Computed values

Within r²SCAN, orthorhombic RbKGaF5 (space group Pmmm, no. 47) is found to have a lattice parameter a of 3.880 Å, a unit-cell edge length b of 5.894 Å, a length of lattice vector c of 6.211 Å, a ρ_calc of 3.381 g/cm^3 and an avg. NN distance r_NN of 2.135 Å.
Within r²SCAN, tetragonal GaAl2N2P (space group I-4m2, no. 119) is found to have a ρ_calc of 3.719 g/cm^3, an avg. NN distance r_NN of 2.019 Å, a lattice parameter a of 3.387 Å, a length of lattice vector c of 14.22 Å and a ⟨d⟩ from the P site to its 4 NNs of 2.268 Å.
orthorhombic VWN (space group Imma, no. 74) was studied in r²SCAN, where its ρ(300 K) equals 35.7 μΩ·cm.
Within PET-OMAD-S (machine-learned potential), Mo2RuNi (space group P4/mmm) is found to have a K_0 of 254 GPa.
tetragonal BaScAs (space group P4/nmm, no. 129) was studied in HSE06, where its computed VBM–CBM gap equals 0.00 eV.
Within LDA, rhombohedral BiInSe3 (space group R3m, no. 160) (pressurized to 3 GPa) is found to have a computed VBM–CBM gap of 0.29 eV. When BiInSe3 (alloy, R-3m) is measured, the band gap is 0.85 eV (film, optical).
Within SevenNet-0 (machine-learned potential), AlCu (space group P6/mmm) (+1.2% uniaxial strain along [1-100]) is found to have a mean atomic volume of 15.5 A^3/atom. Measurements on unstrained AlCu (C2/m) find a volume of 14.03 Å³/atom (diffraction).
trigonal NaLi2YP2 (space group P-3m1, no. 164) was studied in TASK, where its computed VBM–CBM gap equals 1.32 eV.
monoclinic Mg2SbAs3 (space group C2, no. 5) was studied in HSE06, where its ρ_calc equals 4.257 g/cm^3, its avg. NN distance r_NN equals 2.555 Å, its lattice parameter a equals 9.541 Å, its unit-cell edge length b equals 7.849 Å, its length of lattice vector c equals 4.703 Å and its lattice angle β of the conventional cell equals 118.9 degrees.
Within r²SCAN+D3(BJ)-ATM, tetragonal SrMoSe4 (space group I41/a, no. 88) (remark: doubtful) is found to have a relative permittivity ε_r (electronic contribution, averaged over directions) of 8.199 and a n_avg (long-wavelength limit, mean over directions) of 2.864.
CaAgSeCl (space group R-3m) was studied in LDA (remark: without LO-TO splitting), where its highest optical phonon frequency at Γ equals 260 1/cm.
alpha-tungsten diphosphide ((100) plane strained biaxially by -3%) was studied in r²SCAN, where its distance from P to its farthest first-shell neighbor equals 2.743 Å and its ε_zz (z normal to the (100) plane) equals 1.844 %.
Within PBEsol, tetragonal LaFe2SiP (space group I4mm, no. 107) is found to have a second-order elastic constant C33 of 139.9 GPa, a second-order elastic constant C44 of 109.0 GPa, a polycrystalline Poisson's ratio ν (Hill average) of 0.218, a polycrystalline longitudinal elastic wave velocity v_l of 6.124 km s⁻¹, an isotropic aggregate V_S of 3.679 km s⁻¹ and a Debye temperature derived from elastic moduli of 488.1 K.
Within PBEsol, CsZnAs (space group C2/m) is found to have a lowest optical phonon frequency at Γ (imaginary shown as negative) of 33.41 1/cm.
Within PBEsol+DMFT, rhombohedral niobium phosphide (NbP) (space group R3m, no. 160) is found to have a largest lasting magnetic moment of any d shell in the paramagnetic regime of 0.175 μB, a max. instantaneous d moment of 1.744 μB and a quasiparticle mass renormalization of 1.121.
Within HSE06, GeSc2Te4 (space group R-3m) is found to have a computed E_g^dir of 1.539 eV.